bismuth(III) phosphate (BiPO$_{4}$) (#198) by r2SCAN, at 300 K with vibrations => V(300 K) from r2SCAN with phonon contributions 13.41 Å³ per atom [measured: BiPO4 (P21/m): volume 13.44 Å³/atom (diffraction)]
MnFe$_{5}$B$_{3}$ (#127) by r²SCAN => net spin moment 1.61 Bohr magnetons per atom
YCo2Cu3 (Pmma), (101) surface by r²SCAN => surface energy γ 1.53 J/m²
Zn$_{5}$CN$_{2}$ (#4) by r2SCAN+rVV10 => mean atomic volume 13.7 Å³ per atom